Computed values

Within GGA-PBEsol, Ga₂AlP₃ in Cm is found to have an enthalpy of formation of -0.5 eV/atom.
AlB₇P₈ in P6̄m2 (at 6 gigapascals) was studied in PET-MAD-S 1.6+D3(BJ) (machine-learned potential), where its cell volume per atom equals 15 Å³ per atom.
γ-Li₃VO₄ (-1.5% [001] uniaxial strain) was studied in r²SCAN, where its a equals 10.85 Å, its b-axis length equals 6.321 Å, its unit-cell edge length c equals 4.972 Å, its volumetric mass density equals 2.646 g cm⁻³, its mean nearest-neighbor separation equals 1.796 Å and its shortest O nearest-neighbour distance equals 1.714 Å.
Within RPBE, gamma-MoC (at 3 gigapascals) (remark: without LO-TO splitting) is found to have a highest optical phonon frequency at Γ of 598 cm⁻¹.
Cu3Sn in P-3m1 (at 2 GPa) was studied in MACE-MPA-0 (machine-learned potential), where its cell volume per atom equals 16 Å³ per atom. In the lab, Cu3Sn (Cmcm) at ambient pressure shows a volume of 14.27 Å³/atom (293 K, diffraction).
Within SevenNet-l3i5 (machine-learned potential), Sr2HfTiO6 in I4/m is found to have a cell volume per atom of 13 Å³ per atom.
Al₂B₄N₃P₃ in P3m1 was studied in HSE, where its calculated band-gap energy equals 0.0 eV.
Within r²SCAN, a 2D slab of MnBi₂Se₂Te₂ is found to have a CBM effective mass of 0.13 m₀.
Within GGA-PBE, a 2D slab of GaS is found to have an ionization potential of 6.2 eV.
Within GGA-PBEsol, δ-MoN in P63mc is found to have an enthalpy of formation of -0.6 eV/atom. In experiments on MoN (phase not stated), the formation enthalpy is -70 kJ/mol.
TaWN₂ in P3m1 (+0.8% (0001) biaxial strain) was studied in PET-OMAD-S (machine-learned potential), where its ΔE vs. the undeformed cell equals 1.739 meV per atom and its direction-averaged in-plane stress σip (positive for tension) equals 2.827 GPa.
Within GGA-PBEsol, Ca₃P₂ in P3̄m1 (+2% [112̄0] uniaxial strain) (remark: without LO-TO splitting) is found to have a highest optical phonon frequency at Γ of 270 cm⁻¹.